{"formula": "As2Se3", "sg": "P2_1/c, #14", "xc": "PET-OMat-S+D3(BJ) (machine-learned potential)", "E_f [eV per atom]": -0.09, "experiment": "formation enthalpy = -85.9 kJ/mol (at 298 K, by fluorine combustion calorimetry)"}
{"formula": "ordered Ba0.5Sr0.5O", "sg": "P4/mmm, #123", "xc": "r²SCAN", "remark": "doubtful: it includes the strain energy of another functional's geometry", "E_f [eV per atom]": -2.81}
{"formula": "BaCaO8W2", "sg": "I-4, #82", "xc": "GGA-PBE", "E_f [eV per atom]": -2.70}
{"formula": "GeN4O2SiTi2", "sg": "P1, #1", "xc": "GGA-PBEsol", "E_f [eV per atom]": -1.52}
{"formula": "BLaNNi", "sg": "P4/nmm, #129", "xc": "GGA-PBEsol", "E_f [eV per atom]": -1.03}
{"formula": "ordered InSe0.75S0.25", "sg": "P3m1, #156", "xc": "PBE+D3(BJ)", "E_f [eV per atom]": -0.51}
{"formula": "ordered Bi2S2.5Te0.5", "sg": "C2/m, #12", "xc": "PBE+D3(BJ)", "E_f [eV per atom]": -0.39}
{"formula": "Fe2Mn2Ni7Pt5", "sg": "P2, #3", "xc": "r²SCAN", "E_f [eV per atom]": -0.32}
{"formula": "NbWS2Se2", "sg": "Cm", "case": "sheet, 1 layer", "xc": "optB88-vdW", "E_f [eV per atom]": -0.82}
{"formula": "Ba2Ca4LiN2Na", "sg": "Amm2, #38", "xc": "PBE+D3(BJ)", "remark": "doubtful: it includes the strain energy of another functional's geometry", "E_f [eV per atom]": -0.38}
{"formula": "LiO3Sb", "sg": "R-3, #148", "xc": "GGA-PBEsol", "E_f [eV per atom]": -1.72}
{"formula": "C5Hf3Nb2", "sg": "R-3m, #166", "xc": "PET-OMAD-S (machine-learned potential)", "E_f [eV per atom]": -0.90}
{"formula": "MoSe4Ta", "sg": "Pmmn, #59", "case": "atomically thin sheet, 1 layer", "xc": "optB88-vdW", "remark": "doubtful: it includes the strain energy of another functional's geometry", "E_f [eV per atom]": -0.64}
{"formula": "O3SnZn", "sg": "C2/m, #12", "xc": "WC", "remark": "doubtful: it includes the strain energy of another functional's geometry", "E_f [eV per atom]": -1.54}
{"formula": "NbO4Y", "sg": "P2/c, #13", "xc": "MACE-MPA-0 (machine-learned potential)", "E_f [eV per atom]": -3.27}
{"formula": "Ag3LiSe2", "sg": "C2/m, #12", "xc": "PET-OMAD-S (machine-learned potential)", "E_f [eV per atom]": -0.31}
{"formula": "PtSSe2TeTi", "case": "atomically thin sheet", "xc": "PET-MAD-S 1.6 (machine-learned potential)", "E_f [eV per atom]": -0.78}
{"formula": "PtTe", "sg": "R-3m", "xc": "PW91", "remark": "doubtful: it includes the strain energy of another functional's geometry", "E_f [eV per atom]": -0.17}
{"formula": "AsP3Nb4O16", "sg": "P1", "xc": "SevenNet-0 (machine-learned potential)", "E_f [eV per atom]": -2.06}
{"formula": "As4FeNi", "sg": "R-3m, #166", "xc": "LDA", "remark": "doubtful: it includes the strain energy of another functional's geometry", "E_f [eV per atom]": -0.06}
{"formula": "AlAs4GaIn3P", "sg": "Cm, #8", "xc": "LDA", "remark": "doubtful: it includes the strain energy of another functional's geometry", "E_f [eV per atom]": -0.28}
{"formula": "β-Ag2Te", "sg": "P2_1/c, #14", "xc": "RPBE", "remark": "doubtful: it includes the strain energy of another functional's geometry", "E_f [eV per atom]": -0.03, "experiment": "formation enthalpy = -37.24 kJ/mol"}
{"formula": "ZnO", "sg": "F-43m", "xc": "MACE-MPA-0 (machine-learned potential)", "E_f [eV per atom]": -1.57, "experiment": "ZnO (P63mc): formation enthalpy = -348.28 kJ/mol (298.15 K)"}
{"formula": "Al2As2Ga3Sb3", "sg": "R3m, #160", "xc": "GGA-PBE", "E_f [eV per atom]": -0.25}
{"formula": "Co3Ge2SiTi3", "sg": "P-6, #174", "xc": "GGA-PBEsol", "E_f [eV per atom]": -0.73}
{"formula": "CdMg2ZnO4", "sg": "Pm", "xc": "MACE-MPA-0 (machine-learned potential)", "E_f [eV per atom]": -2.04}
{"formula": "ordered GaTe0.5Se0.5", "sg": "P6_3mc, #186", "case": "atomically thin sheet, 1 layer", "xc": "PET-OMat-S+D3(BJ) (machine-learned potential)", "E_f [eV per atom]": -0.34}
{"formula": "In2Al2BAs5", "sg": "Cm", "xc": "LDA", "E_f [eV per atom]": -0.17}
{"formula": "AlRhTh", "sg": "P-62m, #189", "xc": "SevenNet-0 (machine-learned potential)", "E_f [eV per atom]": -0.94}
{"formula": "hexagonal NbSi2", "xc": "GGA-PBE", "remark": "doubtful: it includes the strain energy of another functional's geometry", "E_f [eV per atom]": -0.55, "experiment": "formation enthalpy = -138 kJ/mol, or -0.477 eV/atom (298 K)"}
{"formula": "SrCaC2O6", "sg": "R-3", "xc": "LDA", "E_f [eV per atom]": -2.58}
{"formula": "GaMgO4Sc", "sg": "R3m, #160", "xc": "MACE-MPA-0 (machine-learned potential)", "E_f [eV per atom]": -2.83}